DFT results

Ga3Ta (I4/mmm, No. 139), pressure: 6 GPa
functional: PBE
unit-cell parameter a: 3.788 angstrom
length of lattice vector c: 8.631 angstrom
D_calc: 10.46 g cm⁻³
mean nearest-neighbor separation: 2.679 angstrom
d_min(Ta–first shell): 2.679 angstrom
maximum first-shell bond length around tantalum: 2.871 angstrom
experimental value: Ga3Ta (D022, I4/mmm) at ambient pressure: a = 3.796, c = 8.704 Å

IPZr, sheet, under an in-plane biaxial strain of +2%
functional: PET-MAD-S 1.6 (machine-learned potential)
strain energy: 7.853 meV/atom
average in-plane stress σ2D (+ tensile, − compressive): 1.359 N/m

AsMnNa (P4/nmm, No. 129), +2.4% (110) biaxial strain
functional: LDA
max. atomic spin moment ms: 3.106 μB
strain energy: 6.018 meV/atom
mean biaxial stress (tension positive): 2.080 GPa
experimental value: unstrained AsMnNa (P4/nmm): ordered moment = 4.01 μB (for Mn, at 14 K, by neutron diffraction)

F2KNa (R-3m, No. 166)
functional: HSE06@PBE
calculated direct band gap: 8.349 eV

GaLuO3 (C2/m)
functional: PBE
D_calc: 7.387 g cm⁻³
mean nearest-neighbor separation: 1.927 angstrom
unit-cell parameter a: 13.23 angstrom
lattice parameter b: 3.313 angstrom
length of lattice vector c: 6.120 angstrom
cell angle beta (conventional cell): 101.2 degrees
experimental value: GaLuO3 (phase not stated): density = 8.8 g/cm³

AlInNSb (R3m, No. 160)
functional: PET-MAD-S 1.6 (machine-learned potential)
wavenumber of the lowest-lying optical phonon at the Brillouin zone centre (negative if imaginary): 71.74 cm⁻¹

TaTi3Si8 (Pmm2)
functional: PBEsol
average volume per atom: 14.1 Å³/atom

Ca6GaN5 (P63/mcm, No. 193)
functional: PBE
isotropic shear modulus μ (Hill approximation): 28.30 GPa
VRH Young's modulus: 74.94 GPa
elastic tensor component C11: 140.4 GPa
elastic tensor component C12: 52.37 GPa
elastic tensor component C13: 24.63 GPa

MoSe8W3 (Pmm2, No. 25), pressure: 6 GPa
functional: GFN1-xTB (tight binding)
average volume per atom: 17.5 Å³/atom

L12 Fe3Ni
functional: PBEsol
density of electronic states g(E) within roughly 0.2 eV on either side of the Fermi level: 1.429 states/eV per atom
spin polarization near EF: 15.72 %
max. atomic spin moment ms: 1.860 μB

normal spinel magnesium gallium oxide
functional: PBE+D3(BJ)
calculated electronic band gap: 3.07 eV

GeO8Si3 (Cmmm, No. 65), (001) biaxial strain, ε∥ = +1.6%, ε⊥ = 0
functional: PBEsol
electron effective mass: 0.40 m_e

NbSe8W3 (Pmm2, No. 25)
functional: LDA
density of electronic states g(E) within roughly 0.4 eV on either side of the Fermi level: 0.296 states/eV per atom

SiGe (Cm), -0.8% biaxial strain in the (010) plane
functional: GFN1-xTB (tight binding)
wavenumber of the lowest-lying optical phonon at the Brillouin zone centre (negative if imaginary): 75.06 cm⁻¹

Hf3N4Ti (Pmm2, No. 25), [001] axis strained uniaxially by -2.25%
functional: vdW-DF
density of electronic states g(E) within roughly 0.2 eV on either side of the Fermi level: 0.296 states/eV per atom

hexagonal YPdAl (P-62m)
functional: PBE
unit-cell parameter a: 7.174 angstrom
length of lattice vector c: 4.059 angstrom
D_calc: 6.122 g cm⁻³
mean nearest-neighbor separation: 2.787 angstrom
d_min(Y–first shell): 2.962 angstrom
maximum first-shell bond length around yttrium: 3.292 angstrom
experimental value: a = 7.22, c = 3.943 Å (300 K, X-ray powder diffraction)

CoPt3Ni2 (C2/m)
functional: EAM (force field)
K0: 218 GPa

1T-hafnium(IV) sulfide
functional: PBE0@PBE
calculated direct band gap: 3.475 eV

Ge2Si2Ti3V (Pmmm, No. 47), (001) biaxial strain, ε∥ = +1.6%, ε⊥ = 0
functional: r2SCAN
remark: doubtful: the average over energy may be far from the value at the Fermi level itself, and can even change the other way
density of electronic states g(E) within roughly 0.2 eV on either side of the Fermi level: 0.593 states/eV per atom

HfO6Sr2Zr (P4/mmm, No. 123), constrained to the Sr2HfTiO6 lattice
functional: PBEsol
calculated direct band gap: 3.640 eV

As2GaIn2P (Cm, No. 8), (001) biaxial strain, ε∥ = +2%, ε⊥ = 0
functional: r2SCAN+D4
calculated electronic band gap: 0.39 eV

Ge3Si (C2/m, No. 12), [001] axis strained uniaxially by +3%
functional: Tersoff (force field)
remark: without LO-TO splitting
ω_max(Γ): 484 cm⁻¹

CuCdO2 (P4/nmm)
functional: PBEsol
calculated electronic band gap: 0.00 eV

HgSe2Zn (R3m, No. 160), (11-20) biaxial strain, ε∥ = +2.4%, ε⊥ = 0
functional: LDA
strain energy: 11.75 meV/atom
mean biaxial stress (tension positive): 3.121 GPa